{"compound": "cubic Laves phase Co2Ta", "method": "DFT (PBE)", "density of states N(E) averaged over approximately EF ± 0.2 eV [states/eV per atom]": 1.417, "spin polarization near EF [%]": -23.94, "largest single-site spin moment (m_max) [Bohr magnetons]": 0.373}
{"compound": "rocksalt MgSe", "space_group": "No. 225", "method": "HSE06@PBE", "computed energy gap [eV]": 2.71, "observed": "MgSe (zinc blende, F-43m): band gap = 4.05 eV (300 K)"}
{"compound": "cubic ZrN", "method": "DFT (PBE)", "C44 [GPa]": 116.8, "ν_VRH": 0.252, "longitudinal sound speed in the polycrystalline material [km s⁻¹]": 7.891, "transverse wave speed cT in a polycrystalline solid [km s⁻¹]": 4.543, "Debye temperature ΘD from the average sound velocity [K]": 653.6, "observed": "C44 = 138 GPa (295 K, neutron scattering), Poisson's ratio = 0.25, Debye temperature = 515 K (calorimetric, heat capacity)"}
{"compound": "BiIn2Au3", "space_group": "No. 12", "method": "DFT (r2SCAN)", "density of states N(E) averaged over approximately EF ± 0.2 eV [states/eV per atom]": 0.360}
{"compound": "ZnHgSTe", "space_group": "No. 160", "method": "Stillinger-Weber (force field)", "compression modulus [GPa]": 65}
{"compound": "MgHgSeTe", "space_group": "No. 123", "method": "DFT (LDA)", "computed energy gap [eV]": 0.00}
{"compound": "TiZrO4", "space_group": "No. 119", "method": "DFT (LDA)", "average electron effective mass [mₑ]": 0.70}
{"compound": "In3Ag7", "space_group": "No. 156", "system": "-0.75% biaxial strain in the (0001) plane", "method": "PBE+D3(BJ)", "volume per atom [Å³ per atom]": 18.9}
{"compound": "W2PtNi", "space_group": "Pmmm", "system": "+1.5% biaxial strain in the (001) plane", "method": "DFT (r2SCAN)", "computed energy gap [eV]": 0.00}
{"compound": "SnMg4SeTe4", "space_group": "No. 160", "method": "DFT (r2SCAN)", "remark": "doubtful: it includes the strain energy of another functional's geometry", "formation enthalpy [eV/atom]": -0.88}
{"compound": "AlTl3", "space_group": "No. 187", "method": "PW91", "remark": "doubtful", "density of states N(E) averaged over approximately EF ± 0.2 eV [states/eV per atom]": 0.349}
{"compound": "Ge4P2BrCl", "system": "sheet, +6% uniaxial strain in its plane, at right angles to a shortest lattice vector, other dimensions held", "method": "DFT (PBEsol)", "average electron effective mass [mₑ]": 0.46}
{"compound": "AlMoTi2C2", "space_group": "No. 186", "system": "-1% biaxial strain in the (11-20) plane", "method": "PET-OMat-S (machine-learned potential)", "strain energy per atom [meV per atom]": 3.099, "mean in-plane stress σ∥ (positive = tensile) [GPa]": -4.034}
{"compound": "GeSiO4", "space_group": "No. 113", "system": "+1.5% uniaxial strain along [001]", "method": "rigid-ion Morse (force field)", "volume per atom [Å³ per atom]": 8.9}
{"compound": "monoclinic WMgO4", "system": "+0.8% biaxial strain in the (100) plane", "method": "DFT (r2SCAN)", "strain energy per atom [meV per atom]": 1.011, "mean in-plane stress σ∥ (positive = tensile) [GPa]": 2.133}
{"compound": "Rb4GeS4", "space_group": "No. 215", "system": "-4.5% biaxial strain in the (001) plane", "method": "DFT (PBEsol)", "average electron effective mass [mₑ]": 0.44}
{"compound": "HfAl2MgO6", "space_group": "No. 155", "method": "hybrid DFT (HSE06)", "computed energy gap [eV]": 5.45}
{"compound": "Hg3Cd3Mg2Te8", "space_group": "No. 16", "method": "DFT (r2SCAN)", "directional harmonic mean hole mass ⟨1/mh*⟩⁻¹ [mₑ]": 0.193}
{"compound": "TlCsClBr", "space_group": "No. 99", "method": "DFT (PBE)", "formation enthalpy [eV/atom]": -1.48}
{"compound": "W2TaN3", "space_group": "No. 187", "system": "-1% biaxial strain in the (0001) plane", "method": "DFT (PBE)", "density of states N(E) averaged over approximately EF ± 0.2 eV [states/eV per atom]": 0.420, "strain energy per atom [meV per atom]": 4.740, "mean in-plane stress σ∥ (positive = tensile) [GPa]": -6.978}
{"compound": "InTe", "space_group": "No. 58", "method": "DFT (PBEsol)", "volume per atom [Å³ per atom]": 29.7, "observed": "InTe (Fm-3m): volume = 29.22 Å³/atom (diffraction)"}
{"compound": "Al2InScN4", "space_group": "No. 82", "method": "DFT (PBEsol)", "C33 [GPa]": 202.3, "C44 [GPa]": 109.6, "ν_VRH": 0.316, "longitudinal sound speed in the polycrystalline material [km s⁻¹]": 7.637, "transverse wave speed cT in a polycrystalline solid [km s⁻¹]": 3.959, "Debye temperature ΘD from the average sound velocity [K]": 569.3}
{"compound": "zincblende CuI", "method": "DFT (PBEsol)", "volume per atom [Å³ per atom]": 26.2, "observed": "volume = 29.08 Å³/atom (diffraction)"}
{"compound": "BiHfBaNaO6", "space_group": "No. 131", "method": "DFT (r2SCAN)", "configurational energy (F-43m ordering taken as zero) [meV per atom]": 1.801}